Simulation summary

Q: What does DFT (LDA) give for ZnScGe (space group P-62m)?
A: The volume is 16 Å³ per atom.

Task: estimate the GFN1-xTB (tight binding) result for Ga4N3Sb (space group P3m1) (external pressure of 1 GPa).
Answer: volume 15 Å³ per atom

Q: What does PET-OMat-S (machine-learned potential) give for In5AlN6 (space group P3m1)?
A: The volume is 15 Å³ per atom.

Task: estimate the MACE-MPA-0+D3(BJ) (machine-learned potential) result for Sn4S5Se3 (space group P3m1) ((0001)-plane biaxial strain: -3%).
Answer: volume 23 Å³ per atom

Q: What does SevenNet-0 (machine-learned potential) give for Ni2PtMn (space group Pmm2) ((001)-plane biaxial strain: -1%)?
A: The volume is 12 Å³ per atom.

Task: estimate the DFT-PBEsol result for GaLiSiO4 (space group C2/m) (external pressure of 4 GPa).
Answer: volume 9 Å³ per atom
Experimentally, GaLiSiO4 (R3) at ambient pressure has a volume of 11.64 Å³/atom (diffraction).

Q: What does DFT-PBE give for Ni5Ga3 (space group Cmmm) (+2% uniaxial strain along [100])?
A: The volume is 12 Å³ per atom.
Experiment gives unstrained Ni5Ga3 (Cmmm) a volume of 11.92 Å³/atom (diffraction).

Task: estimate the MACE-MPA-0 (machine-learned potential) result for SiGe (space group Cm).
Answer: volume 22 Å³ per atom

Task: estimate the PET-OMAD-S (machine-learned potential) result for SnGe2C2 (space group R3m).
Answer: volume 15 Å³ per atom

Q: What does EAM (force field) give for Ni3PdCo2 (space group P3m1)?
A: The volume is 12 Å³ per atom.

Task: estimate the DFT-PBE result for ZrTiNbN3 (space group Imm2).
Answer: volume 11 Å³ per atom

Task: estimate the PET-MAD-S 1.6 (machine-learned potential) result for ZnPtTaZr (space group P4mm).
Answer: volume 17 Å³ per atom

Task: estimate the DFT-PBE result for Ni2Pt2GeSi3 (space group Pm) (+0.8% uniaxial strain along [010]).
Answer: volume 14 Å³ per atom

Task: estimate the MACE-MPA-0 (machine-learned potential) result for VSe (space group Cmcm) (external pressure of 2 GPa) (remark: doubtful: it relaxed to a cell whose proportions differ from the given one's by over 8%).
Answer: volume 18 Å³ per atom
In the lab, VSe (P63/mmc) at ambient pressure shows a volume of 16.59 Å³/atom (diffraction).

Task: estimate the DFT-PBEsol result for W3Ag (space group Cmmm) (at 3 GPa).
Answer: volume 16 Å³ per atom

Task: estimate the SevenNet-0 (machine-learned potential) result for MnSe (space group P63/mmc).
Answer: volume 19 Å³ per atom
When MnSe (P63mc) is measured, the volume is 24.70 Å³/atom (diffraction).

Q: What does PET-MAD-S 1.6+D3(BJ) (machine-learned potential) give for Al2YLuO6 (space group R32) ((0001)-plane biaxial strain: +2%)?
A: The volume is 10 Å³ per atom.

Q: What does PET-MAD-S 1.6 (machine-learned potential) give for GeSi4C5 (space group Cm)?
A: The volume is 11 Å³ per atom.

Task: estimate the DFT-PBEsol result for SnHfSi2O8 (space group Pmmm).
Answer: volume 10 Å³ per atom

Task: estimate the DFT-PBEsol result for Sn2GeSi (space group R3m).
Answer: volume 28 Å³ per atom

Task: estimate the r2SCAN+D3(BJ) result for SnZr3O8 (space group Immm).
Answer: volume 13 Å³ per atom

Task: estimate the DFT-r2SCAN result for omega-phase Ti (uniaxial [11-20] strain of +1%).
Answer: volume 17 Å³ per atom
Experiment gives unstrained Ti (P63/mmc) a volume of 17.66 Å³/atom (diffraction).

Task: estimate the DFT-PBE result for InScO3 (space group R3c).
Answer: volume 13 Å³ per atom

Task: estimate the DFT-PBEsol result for hexagonal NiMg2 ((11-20)-plane biaxial strain: +1%).
Answer: volume 17 Å³ per atom
Experiment gives unstrained NiMg2 (P6222) a volume of 17.25 Å³/atom (diffraction).

Q: What does DFT-PBE give for Ge2STe (space group Cm) ((001)-plane biaxial strain: -1%)?
A: The volume is 25 Å³ per atom.

Task: estimate the r2SCAN+D3(BJ) result for Ga4Te3Se (space group P3m1).
Answer: volume 29 Å³ per atom

Q: What does DFT (LDA) give for GeO2 (space group P213) (remark: doubtful)?
A: The volume is 15 Å³ per atom.
In experiments on GeO2 (P42/mnm), the volume is 9.23 Å³/atom (diffraction).

Task: estimate the PET-OMAD-S (machine-learned potential) result for GaInTe2 (space group I4/mcm) (uniaxial [001] strain of +1.6%).
Answer: volume 29 Å³ per atom

Task: estimate the DFT-r2SCAN result for Al2NP (space group P3m1) ((10-10)-plane biaxial strain: -2.25%).
Answer: volume 15 Å³ per atom

Task: estimate the Tersoff (force field) result for orthorhombic tridymite (SiO2) (space group C2221).
Answer: volume 16 Å³ per atom
In the lab, SiO2 (C2221) shows a volume of 15.08 Å³/atom (diffraction).

Q: What does optB88-vdW give for CaIn2 (space group P63/mmc)?
A: The volume is 28 Å³ per atom.

Task: estimate the DFT-r2SCAN result for rutile SnO2 (space group P42/mnm).
Answer: volume 12 Å³ per atom
Experiment gives it a volume of 11.92 Å³/atom (diffraction).